We ran DFT-r2SCAN on Sc3SiS2 (Immm) and found that its magnetic moment is 0.00 μB/atom.
We ran DFT-r2SCAN on HfTiN2 (I4_1/amd) and found that its density is 9.91 g cm⁻³, its energy relative to competing phases is 39 meV atom⁻¹, its cohesion energy is 7.05 eV per atom and its electronic DOS g(EF) is 0.38 per eV per atom.
When NaAgRh2O4 (P2/m) is calculated with DFT-HSE06, the theoretical minimum direct band gap is 2.20 eV.
We ran PBEsol, at 300 K with vibrations on MnWO4 (P2/c) and found that its atomic volume at 300 K with phonon contributions (PBEsol) is 11.20 Å^3/atom. Experimentally, it has a volume of 11.53 Å³/atom (diffraction).
When HgSb2S4 (C2/m) is calculated with r2SCAN+D4, the atomic volume is 28.5 Å^3/atom.
We ran DFT-r2SCAN on sulvanite Cu3NbSe4 (P-43m) (remark: without LO-TO splitting) and found that its highest phonon wavenumber at q = 0 (without LO–TO splitting) is 316 cm⁻¹.
When Ag2HF3 (P-1) is calculated with the Wannier-Mott model (on r2SCAN's masses and permittivity), the Wannier exciton Bohr radius aX is 2.7 Å and the exciton binding energy in the hydrogenic Wannier model is 0.823 eV.
We ran DFT-r2SCAN on CaAl2C2 (P-3m1) and found that its atomic volume is 13.0 Å^3/atom.
We ran PBEsol with the coupling to phonons on Y2Pt2Tl (P4/mbm) and found that its γ is 10.97 mJ/(mol K²).
When Ba2PtIrN2 (C2/m) is calculated with DFT-r2SCAN, the enthalpy of formation is -0.57 eV per atom.
We ran PET-MAD, harmonic, on a structure that the potential relaxed and DFT didn't on YPd3Cu2 (P6/mmm) (element: Y) and found that its MLIP-predicted lowest ω_opt(Γ) (< 0 if imaginary) is -52 cm⁻¹, its highest Γ-point phonon frequency without LO-TO splitting (machine-learning potential) is 283 cm⁻¹, its phonon ω_min over cell-doubling q (ML potential, < 0 if imaginary) is -62 cm⁻¹, its wavenumber of the largest imaginary mode from a machine-learned force field (written as negative, 0 if absent) is -62 cm⁻¹ and its MLIP maximum phonon frequency is 308 cm⁻¹.
When TlSeH (Pbcm) is calculated with DFT-r2SCAN, the magnetic moment is 0.00 μB/atom.
We ran DFT-HSE06 on Ca5Sb2O2 (I4/mmm) and found that its theoretical energy gap is 1.14 eV.
When Cs3Mn2GeCl9 (P6_3/mmc) is calculated with r2SCAN+rVV10, the theoretical energy gap is 2.93 eV.
When Zr5Ir3B (P63/mcm) is calculated with a learned potential, quasi-harmonic to first order, on a structure that the potential relaxed and DFT didn't, the coefficient of linear thermal expansion parallel to c at 300 K (machine learning force field) is 16.1 10⁻⁶/K.
We ran DFT-r2SCAN on Ba3Te2O9 (P63/mmc) and found that its enthalpy of formation is -2.10 eV per atom.